Crystal & Symmetry & System & Theory & Result & experimental value \\
\hline
Zn2Mg2CaBa & Amm2, no. 38 & ε_biax = -1% in the (100) plane & GGA-PBE & lattice constant a 9.765 Å; lattice constant b 6.174 Å; lattice constant c 10.43 Å; density 3.768 g/cm³; mean distance to the nearest neighbour 3.081 Å; shortest distance from Mg to its first shell of neighbours 2.878 Å & - \\
FeLaS3 & R3m, no. 160 & at a pressure of 6 GPa & GGA-PBE & lattice constant a 6.349 Å; lattice constant c 7.720 Å; density 5.377 g/cm³; mean distance to the nearest neighbour 2.351 Å; shortest distance from Fe to its first shell of neighbours 2.171 Å; longest distance from Fe to its first shell of neighbours 2.371 Å & - \\
Zr2LaKO6 & P4/mmm, no. 123 & at a pressure of 2.5 GPa & GGA-PBEsol & lattice constant a 4.072 Å; lattice constant c 8.274 Å; density 5.526 g/cm³; mean distance to the nearest neighbour 2.206 Å; shortest distance from Zr to its first shell of neighbours 2.051 Å; longest distance from Zr to its first shell of neighbours 2.085 Å & - \\
orthorhombic-I HfO2 & Pbca & -1.6% biaxial strain in the (001) plane & GGA-PBEsol & lattice constant a 5.053 Å; lattice constant b 5.165 Å; lattice constant c 10.18 Å; density 10.52 g/cm³; mean distance to the nearest neighbour 2.069 Å; shortest distance from O to its first shell of neighbours 2.033 Å & HfO2 (Pbca): a = 5.06, b = 10.017, c = 5.228 Å (diffraction, on the paper's own axes); unstrained HfO2 (phase not stated): density = 10.108 g/cm³ (X-ray diffraction) \\